SevenNet-l3i5 (machine-learned potential) predicts that BaWF6 in No. 225 (-2% strain applied along the [001] axis) has a total energy per atom referenced to zero strain of 3.809 meV atom⁻¹ and a longitudinal stress in uniaxial tension (+) or compression (−) of -2.578 GPa.

GFN1-xTB (tight binding) predicts that SnGe3Si8 in No. 156 (remark: doubtful: the gap is so narrow that the bands may be crossed or inverted) has a theoretical electronic band gap of 0.05 eV.

PBEsol0 gives barium polonide in No. 225 a mean atomic volume of 44.3 Å³/atom.

PBEsol predicts that NdIrSi3 in I4mm has a mean atomic volume of 17.2 Å³/atom.

MN15 gives hexagonal boron nitride ((0001) plane strained biaxially by +1.2%) a theoretical smallest direct gap of 7.461 eV. As measured, BN (hexagonal (layered), P63/mmc) has a smallest direct gap of 6.42 eV (film, 300 K, photocurrent excitation spectroscopy).

PBEsol predicts that W3Nb in No. 25 has a K0 of 278 GPa.

LDA gives Hf3SeS in No. 63 (remark: doubtful: it includes the strain energy of another functional's geometry) a formation energy per atom of -1.11 eV/atom.

r2SCAN predicts that Li2TiN2 in No. 164 has a mean atomic volume of 8.7 Å³/atom.

r2SCAN predicts that magnesium orthogermanate in No. 74 (at the lattice parameters of Mg2SiO4) has a theoretical smallest direct gap of 4.175 eV. In experiments on Mg2GeO4 (spinel, Fd-3m), the optical gap is 5.1 eV (film, spectroscopic ellipsometry).

PBEsol gives CsMgAgS2 in No. 67 ((010) plane strained biaxially by -3%) (remark: without LO-TO splitting) an ω_max(Γ) of 399 cm⁻¹.

r2SCAN predicts that B7N5P2 in No. 119 (at p = 5 GPa) has a lattice constant a of 2.734 Å, a length of lattice vector c of 27.23 Å, a crystal density of 3.389 g/cc, a nearest-neighbor distance averaged over all atoms of 1.650 Å, a minimum first-shell distance around N of 1.615 Å and a d_max from N to its first coordination shell of 1.619 Å.

DD-RSH-CAM predicts that sodium azide in No. 140 has a theoretical electronic band gap of 7.07 eV.

PBEsol gives Nb5Si in No. 65 (remark: without LO-TO splitting) an ω_max(Γ) of 296 cm⁻¹.

SevenNet-0 (machine-learned potential) predicts that NiAl2 in No. 58 (at the lattice parameters of NiSi2) (remark: doubtful: it relaxed to a cell whose proportions differ from the given one's by over 8%) has a frequency of the highest optical mode at Γ in the computed cell of 509.6 cm⁻¹.

Stillinger-Weber (force field) gives Hg4Zn4Se3S5 in P1 a GH of 26.69 GPa, a polycrystalline Young's modulus (Hill) of 71.08 GPa, a frequency of the highest optical mode at Γ in the computed cell of 435.9 cm⁻¹, an enthalpy of mixing ΔH_mix from the Pna21 end members HgZnS2 and HgZnSe2 of 3.196 meV atom⁻¹, a νH of 0.332 and a longitudinal acoustic velocity (polycrystalline average) of 4.056 km s⁻¹.

PBEsol gives Ti4Se5 in No. 87 a formation energy per atom of -1.12 eV/atom.